r2SCAN predicts that tetragonal AsAuSb₂ (P4mm, #99) has a density of 9.02 g/cm³, an energy relative to competing phases of 59 meV atom⁻¹, an atomization energy per atom of 2.83 eV atom⁻¹ and a total DOS at the Fermi energy of 0.35 per eV per atom.

r2SCAN predicts that monoclinic CaO₃Sb (P2₁/c, #14) has a mean atomic volume of 13.3 Å^3/atom.

r2SCAN gives tetragonal CoGaHf₄ (P4/mcc, #124) a density of 12.40 g/cm³, an energy relative to competing phases of 51 meV atom⁻¹, an atomization energy per atom of 5.82 eV atom⁻¹ and a total DOS at the Fermi energy of 1.20 per eV per atom.

r2SCAN predicts that cubic Ga₄Ni₄Pr₃ (I-43m, #217) (remark: 4f moments left out) has a net magnetization of 0.13 μB per atom.

a fit to the RPA's screening (on r2SCAN's bands) gives triclinic ordered SrHf₀.₇₅Ti₀.₂₅O₃ (P-1, #2) an inverse screening radius of 1.43 Å⁻¹.

When Li3As (P63/mmc) is measured, the volume is 16.27 Å³/atom (diffraction). PBEsol gives hexagonal trilithium arsenide (Li₃As) (P6₃/mmc, #194) a mean atomic volume of 15.7 Å^3/atom.

r2SCANh gives triclinic Ca₃₂MoN₃₂Ti₇ (P1, #1) a theoretical band gap of 0.63 eV.

r2SCAN gives the (100) surface of Cs3IrF7 (P4/mbm) a surface energy of 0.15 J/m².

HSEsol predicts that Y7In8AlTe16 (R-3m) has a net magnetization of 0.00 μB per atom.

r2SCAN predicts that the (110) surface of Mg3ZnTe4 (P-43m) has an E_ad (intact H₂, r2SCAN) of -0.20 eV.

r2SCAN+rVV10 gives Ag2HgSiTe3Se (Cm) a modulus of elasticity in shear of 11 GPa and an elastic modulus (E) of 31 GPa.

r2SCAN gives a Brᵢ center in rhombohedral C₅MoZr₄ (R-3m, #166) (remark: with one C atom pushed out of its site, with the framework broken) a binding energy (BE) of one additional Br atom of -2.42 eV.

r2SCAN predicts that the orthorhombic Ga₆La₄O₁₅ (211) surface (Ima2, #46) (remark: perhaps lowered by a distortion) has a surface energy of 1.29 J/m².

HSE06 predicts that tetragonal GaMg₆NaO₈ (P4/mmm, #123) has a theoretical band gap of 4.52 eV.

r2SCAN+rVV10 gives hexagonal BeGeLu (P-6m2, #187) a net magnetization of 0.00 μB per atom.

r2SCAN predicts that MgCd3Te4 (P-43m) has a density of 5.19 g/cm³, an energy relative to competing phases of 2 meV atom⁻¹ and an atomization energy per atom of 2.44 eV atom⁻¹.

G0W0 from r2SCAN predicts that Pb4(CO3)Br6·H2O (P21/m) has a quasi-particle gap from single-shot GW of 4.59 eV.

optB86b-vdW gives chalcopyrite As₂BeSn (I-42d, #122) a density of 5.17 g/cm³ and an energy relative to competing phases of -51 meV atom⁻¹.

r2SCAN gives cubic MgSi₂₃ (Pm-3n, #223) a modulus of elasticity in shear of 50 GPa and an elastic modulus (E) of 124 GPa.

r2SCAN predicts that tetragonal Au₈Cu (I4/mmm, #139) has an E_f of -0.01 eV atom⁻¹.

r2SCAN+rVV10 gives trigonal AgS₁₂Ti₆ (P-31m, #162) a net magnetization of 0.00 μB per atom.

r2SCAN gives an isolated S impurity in orthorhombic NNb₃ (Pnma, #62) a N-site substitutional solution enthalpy of S of -0.90 eV, a solution energy of S on the N site at saturation of 1.58 eV and a volume change per S atom substituting for N of 10.2 Å3.

r2SCAN gives t-lanthanum orthovanadate (no spin) an E_f of -3.29 eV atom⁻¹.

r2SCAN predicts that monoclinic CuInOS (C2/m, #12) has a modulus of elasticity in shear of 21 GPa and an elastic modulus (E) of 60 GPa.

r2SCAN gives β-BaCu₂S₂ a hydrogenic donor binding energy of 12.3 meV, a donor Bohr radius of 24.4 Å and a total (electronic + ionic) dielectric constant ε_0 for screening of a point charge of 22.5.

PBEsol gives GaPb2Sb (I-42d) a modulus of elasticity in shear of 14 GPa and an elastic modulus (E) of 38 GPa.

r2SCAN gives the hexagonal HfSiW (10-10) surface (P-62m, #189) a surface energy of 2.57 J/m².

r2SCAN+rVV10 predicts that the (100) surface of Cu2HgIn2S5 (C2221) has a surface energy of 0.44 J/m².

r2SCANh predicts that triclinic ordered MgSn₀.₁₂₅Ge₀.₈₇₅As₁.₅P₀.₅ (P1, #1) has a mean atomic volume of 24.2 Å^3/atom.

r2SCAN gives the A15 CoV₃ (211) surface (no spin) a work function Φ of 4.17 eV.

r2SCAN gives the orthorhombic IrNbSi (013) surface (Pnma, #62) a work function Φ of 4.48 eV.

r2SCAN+U ΔSCF, scaled to measurement predicts that perovskite lanthanum lutetium oxide has a position of the lowest-energy 4f-5d absorption band of trivalent cerium of 3.84 eV and an E_em(Ce³⁺, 5d → 4f) of 3.35 eV.